Simulation summary

Calculations on SrAgSi3 [I4mm, #107] (-1.2% biaxial strain in the (110) plane) with r²SCAN+D3(BJ) yield an atomic volume of 19.1 Å3/atom.

With rev-vdW-DF2, we obtain for Ti2CuAl5 [Cmmm] an atomic volume of 15.1 Å3/atom.

Calculations on MoN2 [P63/mmc] with r2SCAN yield an atomic volume of 9.5 Å3/atom.

With PBEsol, we obtain for Sc3In3GaN7 [R3m, #160] an atomic volume of 11.5 Å3/atom.

With r²SCAN+D3(BJ), we obtain for RbAlC2O6 [R-3, #148] an atomic volume of 12.0 Å3/atom.

Calculations on ScZrRhCu [F-43m, #216] with PET-OMAD-S (machine-learned potential) yield an atomic volume of 16.8 Å3/atom.

Calculations on YTlSSe [P-6m2, #187] (-1.2% uniaxial strain along [0001]) with WC yield an atomic volume of 26.1 Å3/atom.

Calculations on Hf3InN4 [Pm-3m] with PBEsol yield an atomic volume of 11.8 Å3/atom.

In the lab, LaSi (Pnma) shows a volume of 25.16 Å³/atom (diffraction). Calculations on FeB-type LaSi [Pnma] with LDA yield an atomic volume of 24.3 Å3/atom.

Calculations on Hf2SiN [P6_3/mmc, #194] with SevenNet-0 (machine-learned potential) yield an atomic volume of 15.1 Å3/atom.

With PET-OMAD-S (machine-learned potential), we obtain for molybdenum diphosphide [P-6m2, #187] an atomic volume of 15.9 Å3/atom.

With HSE06, we obtain for Ti2VMoN2 [Imm2, #44] an atomic volume of 11.7 Å3/atom.

Calculations on Cd2Zn2SeTe3 [Cm, #8] with PET-MAD-S 1.6 (machine-learned potential) yield an atomic volume of 30.1 Å3/atom.

Calculations on strontium orthosilicate [Fddd, #70] with PBE0+SOC yield an atomic volume of 15.1 Å3/atom.

With PBEsol, we obtain for ZrMo3N2 [Amm2, #38] an atomic volume of 12.9 Å3/atom.

Calculations on Pb3CaTe4 [Cmmm, #65] with PET-MAD-S 1.6 (machine-learned potential) yield an atomic volume of 34.5 Å3/atom.

Calculations on NiCu4 [I4/m, #87] (-1.2% biaxial strain in the (001) plane) with r2SCAN yield an atomic volume of 11.1 Å3/atom.

Calculations on La2Ag6AlGa3 [P-6m2] with r2SCAN yield an atomic volume of 20.3 Å3/atom.

With PET-OMAD-S+D3(BJ) (machine-learned potential), we obtain for NaLiCuPS4 [I-4, #82] (remark: doubtful: it relaxed to a cell whose proportions differ from the given one's by over 8%) an atomic volume of 18.0 Å3/atom.

With MACE-MPA-0 (machine-learned potential), we obtain for MgGeZn2O4 [Pmm2, #25] an atomic volume of 14.1 Å3/atom.

With r2SCAN, we obtain for Hg5S2Se3 [R3m] an atomic volume of 28.1 Å3/atom.

With SevenNet-l3i5 (machine-learned potential), we obtain for CaMn2NAs [Cmcm, #63] an atomic volume of 14.7 Å3/atom.

Experimentally, CsInTe2 (C2/c) has a volume of 42.56 Å³/atom (293 K, diffraction). With WC, we obtain for CsInTe2 [I-4m2, #119] an atomic volume of 39.0 Å3/atom.

With BLYP, we obtain for Ag3SO4F [P-43m, #215] an atomic volume of 15.3 Å3/atom.

Experiment gives Mg2V2O7 (P-1) a volume of 12.13 Å³/atom (diffraction). With PET-MAD-S 1.6+D3(BJ) (machine-learned potential), we obtain for magnesium pyrovanadate [C2/m, #12] an atomic volume of 12.0 Å3/atom.

With PET-MAD-S 1.6 (machine-learned potential), we obtain for Ga4AlBP6 [P3m1] an atomic volume of 18.8 Å3/atom.

Calculations on Ga3Al4Sb7 [R3m, #160] with PBEsol yield an atomic volume of 28.9 Å3/atom.

With HISS, we obtain for CsRbSn2O3 [R-3m, #166] (-1.6% biaxial strain in the (10-10) plane) an atomic volume of 24.0 Å3/atom.

In the lab, unstrained CaF2 (Fm-3m) shows a volume of 13.50 Å³/atom (100 K, diffraction). Calculations on calcium fluoride [Fm-3m, #225] (+1% uniaxial strain along [110]) with r²SCAN+D4 yield an atomic volume of 13.4 Å3/atom.

With HSE06, we obtain for RuPt3 [Pm-3m] an atomic volume of 14.7 Å3/atom.

Calculations on TiNbVW [F-43m, #216] (+1.5% biaxial strain in the (001) plane) with PET-OMAD-S (machine-learned potential) yield an atomic volume of 15.7 Å3/atom.

Calculations on Pt2CdGa [P4/mmm, #123] with LAK yield an atomic volume of 16.8 Å3/atom.